- RuGaF6 (R-3): GGA-PBEsol lowest zone-center optical phonon frequency (negative if imaginary) 142.0 cm⁻¹
- Sr2ZrAu3Sb4 (P-4m2): HSE density of states within about 0.2 eV of the Fermi energy 0.376 states/eV per atom
- AuSn₄Sb (R3̄m, rhombohedral): optB86b-vdW density of states within about 0.2 eV of the Fermi energy 0.441 states/eV per atom
- MgIrSn₂ (Cmcm, orthorhombic): PET-OMat-S (machine-learned potential) Voigt–Reuss–Hill shear modulus 35.38 GPa, Young's modulus (Voigt–Reuss–Hill average) 94.08 GPa, νH 0.330, longitudinal wave velocity of the polycrystalline aggregate 3.928 km s⁻¹, polycrystalline shear wave velocity 1.981 km s⁻¹, θD^el 240.1 K
- Cs₂InBiBr₆ (Fm3̄m, cubic): GGA-PBEsol me* 0.08 m₀
- BaPb₂P₂O₈ (R3m, rhombohedral): HSE computed electronic band gap 4.97 eV
- CoNiCuAl₂ (P3m1, trigonal): GGA-PBEsol volume per atom 12.9 Å3/atom
- BaY2O2 (I4/mmm): DFT-LDA density of states within about 0.2 eV of the Fermi energy 0.672 states/eV per atom
- Ag₆CdGa (P4/mmm, tetragonal), lattice fixed to that of Ag₆ZnGa: HISS computed electronic band gap 0.00 eV
- ordered CdS₀.₂₅Se₀.₇₅ (Cmmm, orthorhombic): SOGGA volume per atom 21.4 Å3/atom
- Ta₂Co (I4/mcm, tetragonal), -2% (110) biaxial strain: r²SCAN computed electronic band gap 0.00 eV; vs lab value: unstrained Ta2Co (C16, I4/mcm): band gap 0 eV (a metal, no gap)
- ordered Ba₀.₂₅Ca₀.₇₅Te (Cmmm, orthorhombic): MACE-MPA-0 (machine-learned potential) enthalpy of formation -1.68 eV per atom
- tetragonal MoB: r²SCAN+SOC computed electronic band gap 0.00 eV; vs lab value: band gap 0 eV (α, metallic, no gap)
- ordered MgS₀.₂₅Se₀.₂₅Te₀.₅ (P4̄m2, tetragonal): GGA-PBEsol computed minimum direct energy gap 1.785 eV
- Cs₂IrF₆ (P3̄m1, trigonal): DFT-LDA magnetic moment 0.11 μ_B/atom
- Ca2Ir4LiSi3 (P-4m2): r²SCAN volume per atom 16.5 Å3/atom
- La₂AsBi (P4/mmm, tetragonal): HSE03 computed electronic band gap 0.00 eV
- CdBi₂ (P3̄m1, trigonal): vdW-DF2 incompressibility 20 GPa
- Cu2GaAlO2Se2 (C2): r²SCAN ⟨dNN⟩ (O site, 4-fold coordination) 2.072 Å
- CsGeTaS₅ (P1̄, triclinic), P = 3 GPa: r²SCAN lattice constant a 6.940 Å, lattice parameter b 6.893 Å, cell length c 8.850 Å, ρ 4.738 g/cm^3, average distance from each atom to its closest neighbor 2.400 Å, minimum first-shell distance around S 2.181 Å; vs lab value: CsGeTaS5 (P-1): a = 7.012, b = 7.202, c = 9.267 Å (cell quoted from ICSD entry 417875, on the paper's own axes); CsGeTaS5 (triclinic, P-1) at ambient pressure: density 4.363 g/cm³ (calculated from X-ray cell)
- C₆H₄S₄ (P2₁/c, monoclinic): HISS computed electronic band gap 2.62 eV
- Na₂CdBr₄ (Cmmm, orthorhombic), -2.25% [001] uniaxial strain, lateral dimensions fixed: rSCAN lowest photon energy hν with α ≥ 10 μm⁻¹ 4.736 eV, R at 589 nm 9.210 %, index of refraction n for 589 nm light 1.871, optical constant k at λ = 589 nm 0.000, index of refraction n for 193 nm light 2.336, optical constant k at λ = 193 nm 0.439
- PbSnS₂ (Amm2, orthorhombic): DFT-LDA computed minimum direct energy gap 0.617 eV
- ZnS (P3m1, trigonal), -2.4% (112̄0) biaxial strain: GGA-PBEsol computed minimum direct energy gap 2.120 eV; vs lab value: unstrained ZnS (sphalerite, F-43m): band gap 3.6 eV (at Γ)